At the HSE06 hybrid DFT level, V₃MoO₆ (space group #146) shows a theoretical direct band gap of 1.80 eV, a density ρ of 5.50 g/cm^3 and an energy relative to competing phases of 23 meV atom⁻¹.
At the HSE06 hybrid DFT level, Na₂Zn₃SnAs₄ (space group #8) shows a theoretical direct band gap of 0.27 eV and a theoretical fundamental gap including spin–orbit effects of 0.21 eV.
According to HSE06 hybrid DFT, perovskite SmScO₃ (remark: 4f levels left out) has a theoretical direct band gap of 6.24 eV and a theoretical fundamental gap including spin–orbit effects of 6.23 eV. In experiments on SmScO3 (Pnma), the band gap is 5.55 eV (film, ellipsometry) and the optical gap is 5.55 eV (from extrapolating the direct absorption edge, at an unstated temperature, by spectroscopic ellipsometry, on a film).
At the HSE06 hybrid DFT level, SrHfN₂ (space group #129) shows a theoretical direct band gap of 2.60 eV.
At the HSE06 hybrid DFT level, Cs2Mg3SnP4 (space group Ibam) shows a theoretical direct band gap of 2.19 eV.
At the HSE06 hybrid DFT level, Ba₂SrUO₆ (space group #14) shows a theoretical direct band gap of 4.20 eV and a theoretical fundamental gap including spin–orbit effects of 3.82 eV.
At the HSE06 hybrid DFT level, MgZn₂S₃ (space group #9) shows a theoretical direct band gap of 3.77 eV.
According to HSE06 hybrid DFT, ordered Sr₀.₈Ca₀.₂O (space group #12) has a theoretical direct band gap of 5.00 eV.
At the r2SCANh level, chalcopyrite AgGaTe₂ shows a theoretical direct band gap of 1.29 eV, a theoretical fundamental gap including spin–orbit effects of 1.09 eV, a density ρ of 5.88 g/cm^3 and an energy relative to competing phases of -48 meV atom⁻¹. In the lab, AgGaTe2 (I-42d) shows a band gap of 1.32 eV (chalcopyrite, direct), a band gap of 1.32 eV (chalcopyrite, 300 K) and a density of 6.05 g/cm³ (chalcopyrite, X-ray).
At the HSE06 hybrid DFT level, MgScAlO₄ (space group #11) shows a theoretical direct band gap of 6.10 eV.
At the HSE06 hybrid DFT level, ordered Cd₀.₆Zn₀.₄Te₀.₂Se₀.₈ (space group #44) shows a theoretical direct band gap of 1.26 eV.
According to HSE06 hybrid DFT, Ba5Bi5O13 (space group C2) has a theoretical direct band gap of 0.99 eV.